Computed values

GaIn<sub>6</sub>Sb<sub>7</sub> (C2/m) by DFT-PBEsol -> near-Fermi-level density of states (DOS, window half-width ≈ 0.4 eV) 0.577 states/eV per atom
B2 RuSi, substitutional Sb impurity at the Si site, 1 out of 16 by HSE12 -> near-Fermi-level density of states (DOS, window half-width ≈ 0.4 eV) 0.108 states/eV per atom
CuAg<sub>4</sub>Mg<sub>5</sub> (P4/mmm) by vdW-DF-cx (remark: doubtful) -> near-Fermi-level density of states (DOS, window half-width ≈ 0.4 eV) 0.268 states/eV per atom
GaZn<sub>2</sub>LaGe (P4/nmm) by DFT-r2SCAN -> near-Fermi-level density of states (DOS, window half-width ≈ 0.4 eV) 0.213 states/eV per atom
TaTiC<sub>2</sub> (P4/mmm), neutral Ti-site vacancy, 32-atom supercell by DFT-r2SCAN -> near-Fermi-level density of states (DOS, window half-width ≈ 0.4 eV) 0.230 states/eV per atom
A15 AlNb<sub>3</sub>, substitutional Pd impurity at the Al site, 1 out of 16 by vdW-DF3-opt1 -> near-Fermi-level density of states (DOS, window half-width ≈ 0.4 eV) 1.202 states/eV per atom
AlFe (Pm-3m) by vdW-DF-C09 -> near-Fermi-level density of states (DOS, window half-width ≈ 0.4 eV) 1.173 states/eV per atom, degree of spin polarisation around E<sub>F</sub> -56.51 %, highest spin magnetic moment among all atomic sites 0.664 Bohr magnetons [lab value: ordered moment = 0 μB (for Fe)]
AgCuAl6 (Fm-3m), neutral Al vacancy, 32-atom cell by DFT-r2SCAN -> near-Fermi-level density of states (DOS, window half-width ≈ 0.4 eV) 0.338 states/eV per atom
Ag<sub>6</sub>Pt<sub>5</sub> (C2/m) by DFT-HSE06 -> near-Fermi-level density of states (DOS, window half-width ≈ 0.4 eV) 0.364 states/eV per atom
Y2Ni4AuAs3 (P-4m2), neutral Y-on-Ni antisite (site 1 of 3), 30-atom cell by DFT-HSE06 -> near-Fermi-level density of states (DOS, window half-width ≈ 0.4 eV) 0.324 states/eV per atom
V2W5C2N5 (P3m1), Mo substituting for W (site 4 of 5), 20% Mo by HSE12s -> near-Fermi-level density of states (DOS, window half-width ≈ 0.4 eV) 0.262 states/eV per atom
RuZr<sub>4</sub>N<sub>2</sub> (Cmcm), substitutional F impurity at the N site, 1 out of 8 by DFT-PBEsol (remark: doubtful: it relaxed to a cell whose proportions differ from the given one's by over 8%) -> near-Fermi-level density of states (DOS, window half-width ≈ 0.4 eV) 0.519 states/eV per atom
Ni<sub>2</sub>Ge (P6<sub>3</sub>/mmc), substitutional Cr impurity at the Ge site, with 25% chromium by HSEsol (remark: doubtful: the cells may be in different spin or electronic states, so their differences needn't come from the stated change) -> near-Fermi-level density of states (DOS, window half-width ≈ 0.4 eV) 0.382 states/eV per atom, cell spin magnetic moment 4.696 Bohr magnetons
Ti5V3C4 (Cm), neutral C vacancy (site 3 of 4), 36-atom cell by HSE12s -> near-Fermi-level density of states (DOS, window half-width ≈ 0.4 eV) 0.521 states/eV per atom
ZnNiMg<sub>4</sub> (Fmmm), substitutional Au impurity at the Zn site, 1 out of 4 by r²SCAN+SOC -> near-Fermi-level density of states (DOS, window half-width ≈ 0.4 eV) 0.388 states/eV per atom
Nb<sub>4</sub>Hf<sub>3</sub>C<sub>2</sub>N<sub>5</sub> (P1), substitutional Se impurity at the N site (site 3 of 5), 1 out of 10 by DFT (LDA) (remark: doubtful: the cells may differ in a second way, such as a distortion that only some of them made, so their differences needn't come from the stated change) -> near-Fermi-level density of states (DOS, window half-width ≈ 0.4 eV) 0.319 states/eV per atom
Pt<sub>4</sub>Zr<sub>4</sub>SiGe<sub>3</sub> (Pm) by DFT-PBEsol (remark: doubtful: the average over energy may be far from the value at the Fermi level itself, and can even change the other way) -> near-Fermi-level density of states (DOS, window half-width ≈ 0.4 eV) 0.283 states/eV per atom
TaZr<sub>5</sub>Hf<sub>2</sub>N<sub>8</sub> (P1), substitutional C impurity at the N site (site 8 of 8), 1 out of 16 by HSE03 -> near-Fermi-level density of states (DOS, window half-width ≈ 0.4 eV) 0.226 states/eV per atom
Hf<sub>15</sub>B<sub>3</sub>C<sub>2</sub>N<sub>10</sub> (Cm), widely separated impurity pair by DFT-r2SCAN -> near-Fermi-level density of states (DOS, window half-width ≈ 0.4 eV) 0.209 states/eV per atom, pair interaction energy (negative = attractive) 0.028 eV
InCa<sub>3</sub>O (Pm-3m), neutral In-site vacancy, 35-atom supercell by DFT-r2SCAN -> near-Fermi-level density of states (DOS, window half-width ≈ 0.4 eV) 0.426 states/eV per atom
AlAu<sub>3</sub>Pd<sub>4</sub> (I4/mmm), neutral Au-site vacancy (next to 4 Au and 8 Pd), 32-atom supercell by optB88-vdW -> near-Fermi-level density of states (DOS, window half-width ≈ 0.4 eV) 0.409 states/eV per atom
PbSn<sub>2</sub>Nb<sub>2</sub>TiZr<sub>3</sub> (Amm2) by OFR2 -> near-Fermi-level density of states (DOS, window half-width ≈ 0.4 eV) 0.926 states/eV per atom
Ca2Pd4AlGe3 (P-4m2) by HSE12 -> near-Fermi-level density of states (DOS, window half-width ≈ 0.4 eV) 0.375 states/eV per atom
MoCrF<sub>6</sub> (R-3), neutral antisite Mo on the Cr sublattice, 32-atom supercell by DFT-PBEsol -> near-Fermi-level density of states (DOS, window half-width ≈ 0.4 eV) 0.133 states/eV per atom, degree of spin polarisation around E<sub>F</sub> 93.12 %, cell spin magnetic moment 24 Bohr magnetons, highest spin magnetic moment among all atomic sites 2.705 Bohr magnetons
Pb<sub>2</sub>Pu (I4<sub>1</sub>/amd), neutral C interstitial, 24-atom supercell by DFT-PBEsol -> near-Fermi-level density of states (DOS, window half-width ≈ 0.4 eV) 2.242 states/eV per atom, degree of spin polarisation around E<sub>F</sub> 74.77 %, cell spin magnetic moment 43.4 Bohr magnetons, highest spin magnetic moment among all atomic sites 5.221 Bohr magnetons
CoIrTa<sub>4</sub> (P4/mcc), neutral Co-site vacancy, 24-atom supercell by DFT-r2SCAN -> near-Fermi-level density of states (DOS, window half-width ≈ 0.4 eV) 0.882 states/eV per atom
Ca<sub>3</sub>Sr<sub>2</sub>Ba (P4/mmm) by vdW-DF -> near-Fermi-level density of states (DOS, window half-width ≈ 0.4 eV) 1.326 states/eV per atom
La<sub>4</sub>Ge<sub>2</sub>As (I-42d) by r²SCAN+SOC -> near-Fermi-level density of states (DOS, window half-width ≈ 0.4 eV) 0.711 states/eV per atom
AgPt<sub>3</sub> (P-6m2), substitutional Cu impurity at the Ag site, 1 out of 9 by DFT-HSE06 -> near-Fermi-level density of states (DOS, window half-width ≈ 0.4 eV) 0.682 states/eV per atom
La6IrCoPt2 (R3) by SG4 -> near-Fermi-level density of states (DOS, window half-width ≈ 0.4 eV) 0.763 states/eV per atom
RuCoPbO6 (P312) by DFT-r2SCAN -> near-Fermi-level density of states (DOS, window half-width ≈ 0.4 eV) 0.386 states/eV per atom, degree of spin polarisation around E<sub>F</sub> 58.22 %, highest spin magnetic moment among all atomic sites 1.004 Bohr magnetons
Ga<sub>3</sub>Au<sub>4</sub>La<sub>2</sub>Sb (P-4m2), neutral antisite Ga on the La sublattice, 30-atom supercell by vdW-DF2 -> near-Fermi-level density of states (DOS, window half-width ≈ 0.4 eV) 0.491 states/eV per atom